Calculated properties

Compound, Space group, System, Functional, Remark, Electron affinity [eV], lab value
alpha-tin monoxide, "P4/nmm, tetragonal", "nanosheet, 2-layer", PBE+D3(BJ), -, 3.49, "SnO (P4/nmm): electron affinity = 3.8 eV (printed film about 4 nm thick, UPS)"
monoclinic In2GaAlP4 (010), "Cm, monoclinic", t_film = 8.0 Å, GGA-PBEsol, -, 4.15, -
BN, -, "Al substituting for B in a sheet, 1 in 16", HSE06, doubtful, 1.72, -
HgZnTe2, R3m, "(11-20) surface, 6.6 Å film", GGA-PBE, -, 3.72, -
trigonal tin dioxide (0001), "P3121, trigonal", t_film = 10.4 Å, GGA-PBE, -, 5.88, SnO2 (P42/mnm): electron affinity = 4.5 eV
wurtzite cadmium selenide (10-10), -, t_film = 7.6 Å, GGA-PBEsol, -, 4.46, "CdSe (hexagonal, P63mc): electron affinity = 4.95 eV"
monoclinic CsSc3Au2Te6 (110), "C2/m, monoclinic", t_film = 4.0 Å, LDA, -, 4.40, -
tetragonal CdSiBi2 (110), "I-42d, tetragonal", t_film = 11.5 Å, HSEsol, -, 4.10, -
monoclinic Bi2Sb4Se6Te3, "C2/m, monoclinic", "nanosheet, 2-layer", PBE+D3, -, 4.69, -
zinc-blende indium phosphide (110), "F-43m, cubic", t_film = 22.9 Å, GGA-PBEsol, -, 4.29, "electron affinity = 4.4 eV ((110) face, derived from the photoelectric threshold)"
lacunar spinel V4GaS8 (001), "F-43m, cubic", t_film = 4.8 Å, GGA-PBEsol, -, 5.21, -
3R-MoS2, R3m, "sheet, 3 layers", GGA-PBEsol, doubtful, 4.29, MoS2 (P63/mmc): electron affinity = 4 eV
CdTiCl6, -, sheet, GGA-PBEsol, -, 5.74, -
rhombohedral GaAlSbAs (11-20), "R3m, rhombohedral", t_film = 6.3 Å, r²SCAN, -, 4.82, -
Ga3PAsSb, Cm, "(010) surface, 8.2 Å film", GGA-PBE, -, 3.90, -
triclinic MoTe4Br, "P-1, triclinic", "nanosheet, 2-layer", PBE+D3(BJ), -, 4.00, -